Calculations on orthorhombic NiTiSi with DFT (PBEsol) yield a lattice parameter a of 6.093 Å, a unit-cell parameter b of 3.627 Å, a lattice parameter c of 6.952 Å, a density ρ of 5.822 g/cm3, a ⟨d_NN⟩ of 2.375 Å and a minimum first-shell coordination distance d_min of Si of 2.283 Å. In the lab, it shows a = 6.148, b = 3.67, c = 7.017 Å (diffraction, on the paper's own axes).
Calculations on Hf2WTaO8 [Cmmm] (-1% biaxial strain in the (001) plane) with DFT (LDA) yield a lattice parameter a of 6.653 Å, a unit-cell parameter b of 6.795 Å, a lattice parameter c of 6.169 Å, a density ρ of 10.12 g/cm3, a ⟨d_NN⟩ of 2.010 Å and a minimum first-shell coordination distance d_min of Ta of 1.986 Å.
With DFT (PBE), we obtain for monoclinic GeSiN₂O [P2₁] (biaxial ε_∥ = -3%, (100) plane) a lattice parameter a of 5.466 Å, a unit-cell parameter b of 4.876 Å, a lattice parameter c of 5.266 Å, a density ρ of 3.813 g/cm3, a ⟨d_NN⟩ of 1.699 Å and a minimum first-shell coordination distance d_min of Si of 1.638 Å.
Calculations on hexagonal ordered W₀.₅Mo₀.₅Te₂ [P6̄m2] with rev-vdW-DF2 yield a lattice parameter a of 3.535 Å, a lattice parameter c of 14.09 Å, a density ρ of 8.606 g/cm3, a ⟨d_NN⟩ of 2.734 Å, a minimum first-shell coordination distance d_min of Te of 2.731 Å and a largest Te–ligand distance in the first coordination shell of 2.737 Å.
Calculations on NaCoCl3 [Cmcm] (+0.8% biaxial strain in the (001) plane) with DFT (PBEsol) yield a lattice parameter a of 3.586 Å, a unit-cell parameter b of 12.14 Å, a lattice parameter c of 8.896 Å, a density ρ of 3.229 g/cm3, a ⟨d_NN⟩ of 2.482 Å and a minimum first-shell coordination distance d_min of Na of 2.803 Å.
Calculations on hexagonal Mg₇Li [P6̄m2] with DFT (PBEsol) yield a lattice parameter a of 6.341 Å, a lattice parameter c of 5.059 Å, a density ρ of 1.669 g/cm3, a ⟨d_NN⟩ of 3.117 Å, a minimum first-shell coordination distance d_min of Li of 3.109 Å and a largest Li–ligand distance in the first coordination shell of 3.171 Å.
Calculations on orthorhombic WEuHo₂B₇ [Cmcm] with PBE+U yield a lattice parameter a of 3.449 Å, a unit-cell parameter b of 16.01 Å and a lattice parameter c of 9.634 Å.
With PBE+D3(BJ), we obtain for trigonal ReMoS₃Se [P3m1] (biaxial ε_∥ = +3.6%, (0001) plane) a lattice parameter a of 3.286 Å, a lattice parameter c of 23.83 Å, a density ρ of 6.816 g/cm3, a ⟨d_NN⟩ of 2.429 Å, a minimum first-shell coordination distance d_min of S of 2.380 Å and a largest S–ligand distance in the first coordination shell of 2.430 Å.